Relaxed structures from a DFT study of Ru on Mg's site in MgAl2O4 (Fd-3m)

They can include metastable forms and reference structures, such as a clean host or a free molecule. Learned potentials proposed many of the starting structures, and made any amorphous part.

A periodic cell (Al24Mg11O48Ru, charge +2), relaxed in HSE06:
84
Lattice="-8.0847 -4.0424 4.0424 -4.0424 4.0424 8.0847 -4.0424 8.0847 -4.0424" pbc="T T T"
Al -4.032 5.987 -2.028
O -5.92 6.192 -1.93
O -10.03 3.962 -0.068
O -4.128 6.199 -0.144
O -5.922 7.986 -0.139
Al -2.085 2.009 0.003
Al -8.017 4.051 0.002
Al -6.043 6.072 -0.015
O -3.943 1.902 0.115
O -6.15 4.166 0.1
O -7.968 5.957 0.102
Mg -7.08 1.009 1.017
Ru -11.121 5.054 1.002
Mg -7.072 9.093 1.005
O -3.942 0.112 1.906
O -10.215 1.895 1.908
O -2.119 1.9 1.901
O -7.975 4.166 1.896
O -6.149 5.96 1.89
Al -2.082 0.003 2.011
Al -4.052 2.024 2.023
Al -6.043 4.041 2.018
Al -8.016 6.06 2.007
O -5.958 2.138 2.128
O -4.143 3.929 2.118
O -12.191 3.962 2.093
O -10.033 6.136 2.088
O -8.217 7.948 2.115
O -8.184 -0.142 2.153
Mg -5.053 -0.999 3.018
Mg -9.088 3.038 3.034
Mg -5.038 7.059 3.028
O -9.969 -0.142 3.938
O -4.151 2.13 3.929
O -5.946 3.945 3.922
O -8.223 6.154 3.9
O -10.008 7.947 3.905
O -8.157 -1.946 3.965
Al -8.079 0.069 4.043
Al -6.059 2.04 4.032
Al -4.042 4.036 4.024
Al -8.091 8.058 4.032
Al -12.121 4.051 4.106
O -10.226 4.166 4.148
Al -10.115 6.061 4.108
O -6.18 0.107 4.153
O -7.972 1.931 4.151
O -12.02 5.958 4.154
O -6.176 8.156 4.154
O -7.97 9.98 4.153
Mg -11.105 1.009 5.042
Mg -7.073 5.052 5.049
Mg -11.118 9.093 5.051
O -7.969 0.107 5.942
O -6.178 1.928 5.944
O -7.968 8.156 5.947
O -12.023 4.166 5.972
O -3.922 4.153 5.96
O -10.232 5.96 5.975
Al -6.071 0.067 6.052
Al -8.09 2.04 6.063
Al -10.104 4.041 6.08
Al -12.137 6.072 6.08
Al -6.053 8.055 6.069
O -9.994 2.138 6.164
O -8.2 3.945 6.176
O -5.924 6.15 6.198
O -14.052 6.192 6.202
O -12.262 7.986 6.2
Mg -9.104 -0.999 7.069
Mg -5.059 3.025 7.064
Mg -9.094 7.059 7.085
O -8.194 2.13 7.971
O -10.004 3.928 7.98
O -12.267 6.199 7.994
Al -10.1 2.024 8.07
Al -8.099 4.036 8.081
Al -14.151 5.988 8.09
O -10.217 0.112 8.18
O -12.008 1.902 8.179
O -6.162 4.153 8.2
Al -10.112 0.002 10.04
O -10.221 1.9 10.003
Al -12.119 2.009 10.038

A periodic cell (Al24Mg11O48Ru, charge +1, net moment 5 μB), relaxed in HSE06:
84
Lattice="-8.0847 -4.0424 4.0424 -4.0424 4.0424 8.0847 -4.0424 8.0847 -4.0424" pbc="T T T"
Al -4.044 6.013 -2.016
O -5.949 6.169 -1.911
O -9.958 3.898 -0.146
O -4.146 6.171 -0.113
O -5.949 7.97 -0.111
Al -2.064 2.025 -0.01
Al -8.03 4.033 -0.011
Al -6.055 6.062 -0.003
O -3.938 1.905 0.111
O -6.156 4.152 0.108
O -7.972 5.948 0.111
Mg -7.063 1.009 1.007
Ru -11.111 5.05 1.007
Mg -7.071 9.096 1.004
O -3.94 0.109 1.908
O -10.215 1.912 1.902
O -2.123 1.902 1.903
O -7.972 4.158 1.901
O -6.156 5.951 1.905
Al -2.066 -0.01 2.026
Al -4.044 2.022 2.022
Al -6.051 4.037 2.022
Al -8.031 6.07 2.025
O -8.192 -0.11 2.126
O -5.951 2.132 2.13
O -4.145 3.927 2.126
O -8.187 7.975 2.13
O -12.263 3.898 2.159
O -9.96 6.206 2.158
Mg -5.052 -1.012 3.029
Mg -9.09 3.034 3.028
Mg -5.042 7.068 3.029
O -8.22 -1.88 3.898
O -9.992 -0.11 3.926
O -4.148 2.13 3.928
O -5.945 3.935 3.927
O -8.189 6.173 3.929
O -9.987 7.976 3.93
Al -8.086 0.05 4.031
Al -6.055 2.029 4.035
Al -4.038 4.037 4.031
Al -8.079 8.08 4.039
O -7.968 1.925 4.15
Al -12.128 4.033 4.087
O -10.216 4.158 4.146
O -12.007 5.948 4.146
Al -10.093 6.07 4.087
O -6.168 8.179 4.15
O -6.174 0.109 4.154
O -7.963 9.996 4.154
Mg -7.068 5.047 5.049
Mg -11.114 9.096 5.047
Mg -11.11 1.009 5.054
O -7.964 0.109 5.944
O -6.169 1.925 5.948
O -7.968 8.179 5.949
O -12.01 4.152 5.961
O -3.919 4.155 5.952
O -10.213 5.951 5.962
Al -6.051 0.05 6.067
Al -8.082 2.029 6.062
Al -10.096 4.037 6.067
Al -12.121 6.062 6.063
O -9.988 2.132 6.167
O -8.191 3.935 6.173
O -14.029 6.169 6.169
O -5.947 6.171 6.17
O -12.229 7.97 6.169
Mg -9.089 -1.012 7.065
Mg -5.047 3.034 7.071
Mg -9.089 7.068 7.075
O -8.19 2.13 7.969
O -9.992 3.927 7.973
O -12.231 6.171 7.971
Al -10.096 2.022 8.074
Al -8.087 4.037 8.079
Al -14.134 6.013 8.074
O -10.21 0.108 8.178
O -12.007 1.905 8.18
O -6.166 4.155 8.198
O -10.215 1.902 9.995
Al -10.092 -0.01 10.052
Al -12.127 2.025 10.053
Al -14.142 4.037 10.103

A periodic cell (Al24Mg11O48Ru, net moment 4 μB), relaxed in HSE06:
84
Lattice="-8.0847 -4.0424 4.0424 -4.0424 4.0424 8.0847 -4.0424 8.0847 -4.0424" pbc="T T T"
Al -4.056 6.029 -2.011
O -5.975 6.151 -1.899
O -9.927 3.854 -0.184
O -4.166 6.15 -0.092
O -5.97 7.958 -0.097
Al -2.046 2.034 -0.01
Al -8.057 4.024 -0.011
Al -6.07 6.054 0.003
O -3.94 1.909 0.111
O -6.169 4.142 0.114
O -7.978 5.942 0.115
Mg -7.059 1.01 1.003
Ru -11.114 5.048 1.008
Mg -7.075 9.097 1
O -3.946 0.105 1.913
O -10.222 1.912 1.9
O -2.135 1.905 1.908
O -7.973 4.151 1.908
O -6.17 5.946 1.915
Al -2.051 -0.017 2.03
Al -4.044 2.019 2.023
Al -6.063 4.038 2.023
Al -8.06 6.073 2.028
O -8.201 -0.088 2.108
O -5.951 2.131 2.132
O -4.153 3.928 2.133
O -8.175 7.995 2.139
O -12.306 3.854 2.195
O -9.931 6.251 2.191
Mg -5.063 -1.022 3.043
Mg -9.105 3.036 3.017
Mg -5.052 7.073 3.028
O -8.257 -1.834 3.866
O -10.014 -0.088 3.921
O -4.153 2.133 3.929
O -5.95 3.932 3.93
O -8.18 6.183 3.943
O -9.984 7.995 3.947
Al -8.097 0.038 4.026
Al -6.061 2.027 4.04
Al -4.04 4.039 4.037
Al -8.081 8.089 4.041
O -7.973 1.927 4.149
Al -12.134 4.024 4.065
O -10.215 4.151 4.149
O -12.008 5.942 4.145
Al -10.095 6.073 4.063
O -6.172 8.189 4.148
O -6.176 0.12 4.154
O -7.968 9.998 4.155
Mg -7.073 5.048 5.049
Mg -11.122 9.097 5.047
Mg -11.119 1.01 5.064
O -7.969 0.12 5.947
O -3.925 4.155 5.945
O -6.17 1.928 5.953
O -12.008 4.142 5.954
O -10.208 5.947 5.953
O -7.974 8.189 5.951
Al -6.048 0.038 6.075
Al -8.083 2.027 6.062
Al -10.1 4.038 6.059
Al -12.119 6.054 6.053
O -14.022 6.151 6.147
Al -6.065 8.09 6.058
O -9.99 2.131 6.171
O -8.192 3.932 6.173
O -5.966 6.183 6.157
O -12.219 7.958 6.152
Mg -9.08 -1.022 7.059
Mg -5.04 3.044 7.083
Mg -9.094 7.073 7.071
O -8.193 2.133 7.969
O -9.99 3.928 7.97
O -12.214 6.149 7.956
Al -10.099 2.019 8.078
Al -8.086 4.039 8.083
Al -14.133 6.029 8.066
O -10.21 0.105 8.177
O -12.011 1.909 8.183
O -6.177 4.155 8.197
O -10.215 1.905 9.987
Al -10.092 -0.017 10.071
Al -12.132 2.034 10.077

A periodic cell (Al24Mg11O48Ru, charge -1, net moment 3 μB), relaxed in HSE06:
84
Lattice="-8.0847 -4.0424 4.0424 -4.0424 4.0424 8.0847 -4.0424 8.0847 -4.0424" pbc="T T T"
Al -4.055 6.054 -2.012
Al -6.086 8.066 -2.003
O -5.989 6.142 -1.891
O -9.892 3.834 -0.219
O -4.173 6.14 -0.074
O -5.988 7.954 -0.077
Al -2.036 2.032 -0.013
Al -8.069 4.025 -0.014
Al -6.071 6.054 0.008
O -3.945 1.907 0.11
O -6.168 4.138 0.117
O -7.967 5.94 0.119
Mg -7.054 1.009 1.002
Ru -11.118 5.05 1.005
Mg -7.081 9.102 1.003
O -3.957 0.096 1.922
O -10.222 1.907 1.901
O -2.154 1.905 1.91
O -7.959 4.146 1.912
O -6.171 5.943 1.923
Al -4.048 2.012 2.024
Al -6.066 4.038 2.022
Al -8.073 6.071 2.033
Al -10.089 8.105 2.034
O -8.206 -0.078 2.093
O -5.95 2.13 2.133
O -4.155 3.925 2.133
O -8.164 8.007 2.145
O -12.341 3.835 2.23
O -9.898 6.274 2.225
Mg -9.124 3.052 2.999
Mg -5.058 7.079 3.03
Mg -5.084 -1.048 3.066
O -8.294 -1.809 3.829
O -10.029 -0.078 3.917
O -4.156 2.133 3.927
O -5.948 3.929 3.93
Al -8.097 0.022 4.025
Al -6.065 2.027 4.045
Al -4.034 4.036 4.034
Al -10.089 6.071 4.05
O -8.162 6.189 3.96
O -9.978 8.007 3.958
Al -8.079 8.095 4.043
O -7.98 1.932 4.143
Al -12.136 4.025 4.054
O -6.17 8.201 4.146
O -6.175 0.133 4.153
O -10.21 4.146 4.163
O -12.003 5.94 4.156
O -7.968 9.994 4.154
Mg -7.074 5.039 5.048
Mg -11.12 9.102 5.042
Mg -11.121 1.009 5.069
O -7.97 0.133 5.948
O -3.924 4.152 5.927
O -6.163 1.935 5.959
O -12.006 4.138 5.954
O -10.199 5.943 5.951
Al -14.126 8.066 6.036
O -7.976 8.201 5.953
Al -8.078 2.027 6.058
Al -10.1 4.038 6.057
O -14.014 6.142 6.134
Al -12.114 6.054 6.051
O -5.984 6.188 6.139
O -12.199 7.954 6.135
Al -6.068 8.095 6.054
O -9.99 2.13 6.173
O -8.193 3.929 6.175
Mg -9.056 -1.048 7.039
Mg -5.021 3.065 7.102
Mg -9.092 7.08 7.065
O -12.197 6.14 7.949
O -8.195 2.133 7.966
O -9.99 3.925 7.967
Al -10.099 2.012 8.075
Al -8.088 4.037 8.089
Al -14.135 6.054 8.068
O -10.201 0.096 8.166
O -12.012 1.907 8.177
O -6.195 4.152 8.198
O -10.212 1.905 9.969
Al -12.135 2.032 10.087

A periodic cell (Al24Mg11O48Ru, charge -2, net moment 2 μB), relaxed in HSE06:
84
Lattice="-8.0847 -4.0424 4.0424 -4.0424 4.0424 8.0847 -4.0424 8.0847 -4.0424" pbc="T T T"
Al -4.025 6.093 -2.004
Al -6.121 8.033 -1.998
O -5.976 6.131 -1.867
O -9.967 3.886 -0.186
O -4.14 6.162 -0.084
O -5.975 7.964 -0.084
Al -2.079 1.894 -0.018
Al -8.126 4.062 -0.004
Al -6.066 6.063 0.007
O -3.994 1.875 0.103
O -6.194 4.156 0.112
O -7.969 5.97 0.128
Ru -11.232 5.763 0.89
Mg -7.087 9.14 0.981
Mg -7.105 0.969 1.05
O -2.223 1.836 1.902
O -7.98 4.182 1.92
O -6.166 5.96 1.914
O -4.075 0.065 1.971
O -10.165 1.881 1.958
Al -4.098 1.966 2.008
Al -6.078 4.04 1.999
Al -8.054 6.107 2.036
Al -10.063 -0.031 2.06
O -5.996 2.143 2.122
O -4.168 3.915 2.058
Al -10.012 8.255 2.111
O -8.136 -0.23 2.212
O -12.308 3.886 2.155
O -9.886 6.323 2.237
O -8.113 8.043 2.194
Mg -9.088 3.057 3.034
Mg -5.05 7.093 3.017
Mg -5.233 -1.099 3.124
O -8.535 -2.764 3.588
O -4.144 2.141 3.863
O -5.945 3.958 3.888
Al -3.978 4.003 3.933
O -9.911 -0.23 3.986
Al -12.127 4.062 3.997
O -8.162 6.209 3.96
O -9.928 8.043 4.009
Al -6.034 2.097 4.079
O -10.202 4.182 4.143
Al -10.087 6.107 4.069
Al -8.031 8.118 4.091
Al -7.951 -0.051 4.172
O -7.948 1.931 4.174
O -11.995 5.97 4.154
O -6.121 8.219 4.184
O -7.936 10.016 4.187
O -6.028 0.278 4.254
Mg -11.072 0.968 5.018
Mg -7.095 5.022 5.028
Mg -11.142 9.14 5.035
O -3.848 3.997 5.738
O -12.01 4.156 5.929
O -6.103 2.079 6.019
Al -10.124 4.04 6.045
O -10.209 5.96 5.957
Al -14.121 8.033 6.001
O -7.939 8.219 6.002
O -7.868 0.278 6.095
O -10 2.143 6.127
Al -8.043 2.097 6.089
O -13.989 6.131 6.146
Al -12.115 6.063 6.057
O -6.041 6.199 6.082
O -12.207 7.964 6.147
O -8.234 3.958 6.178
Mg -8.999 -1.099 6.89
Mg -9.106 7.093 7.072
Mg -4.919 3.286 7.204
O -10.152 0.065 8.047
Al -10.115 1.965 8.025
O -8.259 2.141 7.979
O -10.064 3.915 7.954
O -12.207 6.162 7.982
O -12.02 1.875 8.129
Al -8.189 4.003 8.144
Al -14.126 6.093 8.097
O -6.385 3.997 8.274
O -10.22 1.836 9.9
Al -12.14 1.894 10.043

A periodic cell (Al24Mg11O48Ru, charge -3, net moment 1 μB), relaxed in HSE06:
84
Lattice="-8.0847 -4.0424 4.0424 -4.0424 4.0424 8.0847 -4.0424 8.0847 -4.0424" pbc="T T T"
Al -4.03 6.089 -2.002
Al -6.137 8.026 -1.984
O -5.983 6.118 -1.861
O -9.94 3.866 -0.194
O -4.149 6.15 -0.073
O -5.986 7.954 -0.071
Al -2.058 1.908 0.009
Al -8.12 4.055 -0.009
Al -6.074 6.058 0.01
O -3.996 1.875 0.114
O -6.191 4.15 0.111
O -7.969 5.959 0.127
Mg -7.105 9.144 0.974
Mg -7.096 0.974 1.059
O -2.253 1.822 1.924
O -7.977 4.174 1.919
O -6.172 5.96 1.917
O -4.112 0.058 1.996
O -10.169 1.884 1.953
Al -4.111 1.959 2.021
Al -6.074 4.047 2.002
Al -8.074 6.099 2.031
Al -10.057 -0.027 2.066
O -5.999 2.163 2.124
O -4.17 3.925 2.054
Al -10.03 8.223 2.093
O -8.149 -0.215 2.178
O -12.317 3.866 2.182
O -9.899 6.306 2.224
O -8.114 8.035 2.195
Mg -9.087 3.052 3.035
Mg -5.051 7.089 3.025
Mg -5.327 -1.127 3.192
O -8.573 -2.848 3.55
O -4.139 2.165 3.862
O -5.936 3.983 3.888
Al -3.951 4.01 3.925
O -9.944 -0.215 3.973
Al -12.132 4.055 4.003
Al -10.092 6.099 4.048
O -8.165 6.203 3.958
O -9.927 8.035 4.009
Al -6.033 2.133 4.1
O -10.203 4.174 4.146
Al -8.037 8.118 4.085
Al -7.902 -0.119 4.22
O -7.939 1.96 4.184
O -11.996 5.959 4.153
O -6.129 8.221 4.176
O -7.938 10.017 4.185
O -5.983 0.353 4.273
Ru -7.254 -2.32 4.869
Mg -11.064 0.974 5.027
Mg -7.088 5.033 5.034
Mg -11.148 9.144 5.017
O -3.816 3.983 5.723
O -12.011 4.15 5.931
O -6.092 2.122 6.03
Al -10.12 4.047 6.048
O -10.206 5.96 5.95
Al -12.112 6.058 6.049
Al -14.106 8.025 5.986
O -7.946 8.221 5.994
O -7.85 0.353 6.14
Al -8.023 2.132 6.089
O -9.998 2.163 6.124
O -13.984 6.118 6.139
O -6.043 6.214 6.079
O -12.194 7.954 6.137
O -8.234 3.983 6.186
Mg -8.93 -1.127 6.795
Mg -9.098 7.089 7.071
Mg -4.922 3.291 7.201
O -10.127 0.058 8.011
Al -10.102 1.959 8.012
O -8.26 2.165 7.984
O -10.068 3.925 7.952
O -12.196 6.15 7.974
O -12.008 1.875 8.126
Al -14.125 6.089 8.092
Al -8.197 4.009 8.171
O -6.399 3.983 8.307
O -10.198 1.822 9.869
Al -12.113 1.908 10.065

A periodic cell (Al24Mg11O48Ru, charge -4), relaxed in HSE06 with forces of up to 0.29 eV/Å left:
84
Lattice="-8.0847 -4.0424 4.0424 -4.0424 4.0424 8.0847 -4.0424 8.0847 -4.0424" pbc="T T T"
Al -4.044 6.073 -1.995
Al -6.145 8.025 -1.984
O -5.999 6.119 -1.873
O -4.179 6.164 -0.071
O -6 7.959 -0.054
Al -6.08 6.071 0.028
O -3.988 1.869 0.119
Al -2.027 1.978 0.104
Al -8.031 4.004 0.064
O -6.175 4.138 0.124
O -9.782 3.701 0.158
O -7.942 5.94 0.153
Mg -7.09 9.197 1.002
Mg -7.047 0.887 1.053
O -4.099 -0.01 1.929
O -6.165 5.965 1.928
O -10.197 1.832 1.984
O -2.341 1.771 2.023
Al -4.145 1.904 2.016
O -4.239 3.893 2.011
Al -6.075 4.04 2.031
O -7.926 4.173 1.973
Al -8.104 6.096 2.034
Al -10.078 -0.053 2.114
O -6.014 2.118 2.123
Al -10.041 8.193 2.069
O -8.151 -0.175 2.246
O -12.325 3.874 2.187
O -9.936 6.296 2.192
O -8.127 8.035 2.184
Mg -9.124 3.067 3.007
Mg -5.032 7.096 3.012
Mg -5.352 -1.26 3.154
O -4.184 2.101 3.846
Al -3.923 4.011 3.844
O -10.103 -0.047 3.93
O -5.93 3.961 3.885
Al -12.155 4.075 4.001
Al -10.125 6.115 4.002
O -8.156 6.201 3.97
O -9.968 8.035 4
Al -8.029 0.025 4.146
O -7.939 1.982 4.147
Al -6.025 2.082 4.076
O -10.229 4.21 4.113
O -12.046 5.996 4.135
Al -8.071 8.093 4.093
O -6.12 0.226 4.22
O -6.124 8.138 4.227
O -7.93 9.949 4.208
Ru -7.187 -2.916 4.263
O -8.533 -1.552 4.786
Mg -11.224 9.125 5.042
Mg -11.121 1.019 5.102
Mg -6.98 5.085 5.055
O -3.794 3.948 5.596
O -12.023 4.177 5.907
O -10.228 5.993 5.917
Al -7.97 2.149 6.039
O -6.047 2.086 5.977
O -9.957 2.248 6.026
Al -10.092 4.098 6.009
O -7.971 8.165 5.985
O -7.833 0.344 6.063
O -8.179 4.024 6.132
Al -12.149 6.085 6.061
O -12.255 7.964 6.24
O -5.896 6.132 6.276
O -14.019 6.16 6.252
Al -14.227 8.173 6.387
Mg -8.976 -1.114 6.727
Mg -9.103 7.063 7.088
Mg -4.786 3.33 7.199
O -10.204 0.123 7.619
Al -10.067 1.932 7.871
O -8.159 2.186 7.872
O -10.009 3.944 7.881
O -12.136 6.058 7.982
O -11.997 1.909 8.103
Al -8.132 4.018 8.107
Al -14.088 5.98 8.167
O -6.275 4.106 8.257
O -10.009 1.811 9.63
Al -11.945 1.851 10.157

A periodic cell (Al24Mg11O48Ru, charge +1, net moment 1 μB), relaxed in HSE06:
84
Lattice="-8.0847 -4.0424 4.0424 -4.0424 4.0424 8.0847 -4.0424 8.0847 -4.0424" pbc="T T T"
Al -4.031 6.041 -2.037
O -5.935 6.189 -1.923
O -9.985 3.961 -0.071
O -4.133 6.206 -0.139
O -5.926 7.992 -0.134
Al -2.087 2.011 -0.027
Al -8.033 4.056 0.012
Al -6.042 6.076 -0.012
O -3.955 1.899 0.105
O -6.146 4.165 0.105
O -7.953 5.962 0.117
Mg -7.076 1.005 1.01
Ru -11.11 5.138 1.01
Mg -7.055 9.101 1.012
O -3.939 0.104 1.901
O -10.209 1.916 1.909
O -2.132 1.904 1.891
O -7.941 4.157 1.915
O -6.133 5.957 1.901
Al -2.055 0.004 1.999
Al -4.047 2.013 2.018
Al -6.04 4.033 2.02
Al -8.003 6.066 2.038
Al -10.083 8.109 2.026
O -8.194 -0.128 2.136
O -5.951 2.119 2.132
O -4.142 3.92 2.123
O -12.237 3.956 2.079
O -8.177 7.974 2.134
O -9.888 6.138 2.181
Mg -5.037 -1.015 3.019
Mg -9.083 3.04 3.028
Mg -5.038 7.079 3.035
O -8.284 -1.966 3.874
O -9.996 -0.121 3.924
O -4.149 2.115 3.928
O -5.943 3.919 3.928
O -8.164 6.182 3.95
O -9.984 7.965 3.926
Al -8.096 0.022 4.032
Al -6.057 2.012 4.036
Al -4.041 4.026 4.032
Al -8.068 8.083 4.042
Al -12.115 4.06 4.069
O -11.999 5.962 4.141
Al -10.074 6.063 4.094
O -7.962 9.999 4.149
O -6.181 0.067 4.159
O -7.97 1.902 4.151
O -10.211 4.159 4.153
O -6.159 8.197 4.152
Mg -11.121 1.012 5.038
Mg -7.069 5.028 5.05
Mg -11.109 9.093 5.051
O -7.96 0.065 5.939
O -6.173 1.902 5.948
O -3.931 4.145 5.945
O -12.015 4.167 5.958
O -10.216 5.955 5.968
O -7.969 8.197 5.95
Al -8.087 2.011 6.061
Al -10.104 4.032 6.068
Al -12.122 6.077 6.073
Al -6.063 8.08 6.059
O -9.996 2.119 6.165
O -8.202 3.919 6.169
O -14.034 6.199 6.193
O -5.971 6.177 6.151
O -12.244 7.989 6.193
Mg -9.113 -1.012 7.074
Mg -5.051 3.031 7.072
Mg -9.088 7.077 7.069
O -8.2 2.113 7.968
O -10.004 3.918 7.973
O -12.24 6.196 7.984
Al -10.106 2.013 8.075
Al -8.098 4.026 8.075
Al -14.14 6.04 8.095
O -10.217 0.106 8.19
O -12.013 1.899 8.178
O -6.196 4.143 8.179
O -10.229 1.904 10.006
Al -10.11 0.009 10.077
Al -12.148 2.008 10.05

A periodic cell (Al24Mg11O48Ru, charge +3, net moment 3 μB), relaxed in HSE06 with forces of up to 0.16 eV/Å left:
84
Lattice="-8.0847 -4.0424 4.0424 -4.0424 4.0424 8.0847 -4.0424 8.0847 -4.0424" pbc="T T T"
Al -4.025 5.922 -2.032
O -5.909 6.187 -1.938
O -4.114 6.201 -0.155
O -5.893 7.991 -0.168
Al -2.114 2.014 0.019
O -10.119 3.881 0.02
Al -7.978 4.042 0.006
Al -6.028 6.069 -0.029
O -3.947 1.901 0.128
O -6.137 4.169 0.097
O -7.97 5.953 0.095
Mg -7.076 1.014 1.03
Ru -11.114 5.049 1.009
Mg -7.067 9.092 0.99
O -3.954 0.114 1.913
O -10.205 1.847 1.915
O -2.102 1.885 1.903
O -7.985 4.186 1.884
O -6.131 5.968 1.873
Al -2.12 -0.011 2.005
Al -4.055 2.03 2.032
O -12.102 3.876 2.003
Al -6.028 4.049 2.017
Al -7.975 6.074 1.992
O -10.12 6.219 1.994
O -5.958 2.157 2.127
O -4.131 3.933 2.112
O -8.221 7.941 2.102
O -8.168 -0.155 2.168
Mg -5.07 -0.989 3.03
Mg -9.099 3.047 3.021
Mg -5.022 7.046 3.025
O -4.144 2.145 3.929
O -5.935 3.972 3.915
O -8.252 6.137 3.868
O -10.019 7.941 3.897
O -9.951 -0.156 3.952
Al -8.069 0.13 4.05
Al -6.054 2.073 4.031
Al -4.034 4.041 4.013
Al -8.095 8.036 4.024
O -8.053 -1.873 4.061
O -7.971 1.974 4.149
Al -12.114 4.041 4.142
O -10.236 4.186 4.135
O -12.024 5.953 4.149
Al -10.128 6.074 4.145
O -6.174 0.159 4.151
O -6.173 8.108 4.159
O -7.969 9.932 4.151
Mg -11.089 1.013 5.043
Mg -7.069 5.062 5.051
Mg -11.13 9.092 5.052
O -7.968 0.157 5.945
O -6.174 1.972 5.946
O -7.961 8.107 5.947
Al -6.072 0.131 6.047
O -12.023 4.17 5.983
O -3.908 4.163 5.971
O -10.248 5.968 5.989
Al -8.088 2.072 6.065
Al -10.102 4.049 6.092
Al -12.15 6.069 6.092
Al -6.039 8.03 6.08
O -9.992 2.157 6.162
O -8.205 3.973 6.184
O -5.886 6.127 6.233
O -14.059 6.189 6.211
O -12.288 7.991 6.227
Mg -9.09 -0.988 7.05
Mg -5.04 3.029 7.08
Mg -9.094 7.046 7.098
O -8.19 2.145 7.975
O -10.007 3.934 7.988
O -12.276 6.202 8.006
Al -10.088 2.03 8.064
Al -8.106 4.041 8.086
Al -14.152 5.923 8.096
O -10.207 0.114 8.165
O -11.992 1.901 8.172
O -6.148 4.163 8.211
Al -10.115 -0.01 10
O -10.216 1.886 10.016
Al -12.1 2.014 10.006

A periodic cell (Al24Mg11O48Ru, charge +3, net moment 1 μB), relaxed in HSE06 with forces of up to 0.12 eV/Å left:
84
Lattice="-8.0847 -4.0424 4.0424 -4.0424 4.0424 8.0847 -4.0424 8.0847 -4.0424" pbc="T T T"
Al -4.027 5.934 -2.026
O -5.899 6.197 -1.939
O -4.112 6.208 -0.159
O -5.898 7.996 -0.156
Al -2.107 2.006 0.013
O -10.07 3.978 -0.018
Al -7.986 4.055 0.008
Al -6.027 6.078 -0.024
O -3.945 1.901 0.121
O -6.138 4.173 0.094
O -7.957 5.962 0.095
Mg -7.074 1.011 1.022
Ru -11.119 5.052 1.002
Mg -7.067 9.095 0.996
O -3.945 0.111 1.909
O -10.21 1.875 1.909
O -2.115 1.893 1.902
O -7.969 4.179 1.89
O -6.134 5.97 1.88
Al -2.106 0.001 2.006
Al -4.056 2.025 2.027
O -12.137 3.976 2.05
Al -6.029 4.046 2.019
O -10.08 6.123 2.038
Al -7.983 6.067 1.995
O -5.957 2.147 2.126
O -4.137 3.928 2.115
O -8.227 7.942 2.103
O -8.17 -0.153 2.167
Mg -5.058 -0.996 3.019
Mg -9.088 3.054 3.032
Mg -5.026 7.05 3.029
O -9.952 -0.153 3.949
O -4.147 2.135 3.928
O -5.938 3.964 3.916
O -8.241 6.138 3.879
O -10.016 7.942 3.893
O -8.105 -1.961 4.013
Al -8.077 0.121 4.043
Al -6.054 2.063 4.028
Al -4.038 4.037 4.016
Al -8.094 8.036 4.026
Al -12.112 4.054 4.134
Al -10.124 6.067 4.138
O -6.183 0.125 4.157
O -7.968 1.959 4.151
O -10.23 4.179 4.151
O -12.024 5.962 4.163
O -6.174 8.125 4.16
O -7.963 9.96 4.157
Mg -11.098 1.011 5.046
Mg -7.07 5.056 5.05
Mg -11.123 9.095 5.053
O -7.962 0.124 5.937
O -6.179 1.956 5.941
O -7.96 8.125 5.946
O -12.026 4.174 5.982
O -3.913 4.154 5.961
O -10.24 5.97 5.986
Al -6.068 0.12 6.051
Al -8.091 2.063 6.066
Al -10.101 4.046 6.09
Al -12.143 6.078 6.093
Al -6.042 8.03 6.078
O -9.993 2.147 6.163
O -8.203 3.964 6.182
O -5.899 6.128 6.221
O -14.059 6.197 6.22
O -12.276 7.996 6.221
Mg -9.1 -0.996 7.061
Mg -5.052 3.032 7.067
Mg -9.091 7.05 7.094
O -8.192 2.135 7.972
O -10.005 3.928 7.982
O -12.279 6.209 8.008
Al -10.092 2.025 8.064
Al -8.104 4.037 8.082
Al -14.146 5.935 8.092
O -10.21 0.111 8.174
O -11.999 1.901 8.175
O -6.158 4.154 8.206
Al -10.114 0.001 10.014
O -10.217 1.894 10.004
Al -12.106 2.007 10.012
